Computed values

LiAuO (No. 70), under 10 GPa pressure by PBE -> d_max from Au to its first coordination shell 2.082 angstrom, (V − V_0)/V_0 -10.83 %
ordered MgSi0.75Ge0.25N2 (No. 1) by SevenNet-0+D3(BJ) (machine-learned potential) -> frequency of the lowest Γ-point optical mode (negative values denote imaginary frequencies) 179.7 cm⁻¹
NbNiSi (No. 216) by r2SCAN -> elastic modulus C44 83.32 GPa, polycrystalline Poisson's ratio ν (Hill average) 0.317, longitudinal wave speed c_L in a polycrystal 6.652 km s⁻¹, v_t (polycrystal) 3.441 km s⁻¹, elastic Debye temperature θ_D 465.5 K
GaP (No. 166) by GFN1-xTB (tight binding) -> v_t (polycrystal) 3.065 km s⁻¹, elastic Debye temperature θ_D 353.9 K; vs expt.: GaP (F-43m): transverse speed of sound = 3.75 km/s; GaP (sphalerite, F-43m): Debye temperature = 446 K
ZrTi2Cr2N5 (R3m), +2% uniaxial strain along [0001] by PBE -> mean strain normal to the load axis -0.501 %
CdZnS2 (P63mc), -2% biaxial strain in the (10-10) plane by PBEsol -> volume 21.5 Å3/atom
CdCl2 (No. 166) by rev-vdW-DF2 -> volume 25.0 Å3/atom; vs expt.: volume = 24.94 Å³/atom (diffraction)
CdGa2O4 (No. 9) by HSE06@PBE -> calculated smallest direct gap 2.708 eV; vs expt.: CdGa2O4 (Fd-3m): band gap = 3.5 eV (powder, diffuse reflectance)
Ge2BiGaS5 (No. 156), under 6 GPa pressure by rev-vdW-DF2 -> a 3.710 angstrom, unit cell dimension c 14.51 angstrom, mass per unit volume 5.607 g/cm3, mean nearest-neighbour distance 2.571 angstrom, min. S–1NN distance 2.398 angstrom, d_max from S to its first coordination shell 2.931 angstrom
α-Ge3N4 by LDA -> volume 12.2 Å3/atom
InGaAlP3 (No. 156) by PBE -> harmonic average of the effective mass of holes over crystal directions 0.259 m_0
AsI3 (No. 148), under 0.5 GPa pressure by r2SCAN+D3(BJ) -> a 7.095 angstrom, unit cell dimension c 20.07 angstrom, mass per unit volume 5.188 g/cm3; vs expt.: AsI3 (R-3) at ambient pressure: a = 7.193, c = 21.372 Å; AsI3 (hexagonal, R-3) at ambient pressure: density = 4.73 g/cm³ (298 K)
TiCoNi2Al2 (No. 38) by LDA (remark: doubtful: it includes the strain energy of another functional's geometry) -> formation energy from the elements -0.50 eV per atom
greenockite (CdS) by PBE+D3(BJ) (remark: without LO-TO splitting) -> ω_max(Γ) 292 cm⁻¹; vs expt.: CdS (F-43m): highest zone-centre phonon = 246 cm⁻¹ (film, 4.1 nm, 100 K, in situ resonant Raman)
body-centered cubic Ag by MACE-MPA-0 (machine-learned potential) -> volume 18.3 Å3/atom; vs expt.: Ag (Fm-3m): volume = 16.87 Å³/atom (diffraction)
Co (Fm-3m) by PBE -> DOS within ~0.2 eV of E_F 1.134 states/eV per atom, average v_F 3.807 10⁵ m/s, spin polarisation of the electronic states near the Fermi level -73.55 %, largest single-site spin moment (m_max) 1.682 μB; vs expt.: Co (cubic close-packed (fcc), nanocrystalline, Fm-3m): ordered moment = 1.8 μB (film, 21.6 nm, for Co, 300 K, SQUID magnetometry)
Ag6AsPO8 (P23), at 4 GPa by PBE (remark: doubtful) -> DOS within ~0.4 eV of E_F 0.075 states/eV per atom
In3GaSb3As (Amm2) by PET-OMAD-S (machine-learned potential) -> arithmetic mean of the Voigt and Reuss shear moduli 21.06 GPa, aggregate Young's modulus Y (VRH) 54.43 GPa, polycrystalline Poisson's ratio ν (Hill average) 0.292, Vickers hardness (empirical model) 3.180 GPa, longitudinal wave speed c_L in a polycrystal 3.572 km s⁻¹, v_t (polycrystal) 1.935 km s⁻¹
ordered In0.5Ga0.5Te (No. 23), (001) plane strained biaxially by -0.8% by PBE -> volume 31.0 Å3/atom
TaWMo2Se8 (No. 8), +2.25% [001] uniaxial strain by GFN1-xTB (tight binding) -> volume 19.4 Å3/atom
ordered PtTe0.5Se1.5 (No. 10), (001) plane strained biaxially by +1% by PBE+D3(BJ) -> strain energy per atom 2.306 meV per atom, avg. in-plane stress (+ = tension) 1.780 GPa
ordered Ge0.2Si0.8 (No. 160) by PBEsol -> volume 20.5 Å3/atom
VFeSb (No. 216) by PBEsol -> frequency of the lowest Γ-point optical mode (negative values denote imaginary frequencies) 223.1 cm⁻¹, optical anisotropy Δn (n_e − n_o) 0.000
ordered GaP0.6Sb0.4 (No. 160), in the unit cell of In5P3Sb2 by PBEsol -> calculated E_g 0.00 eV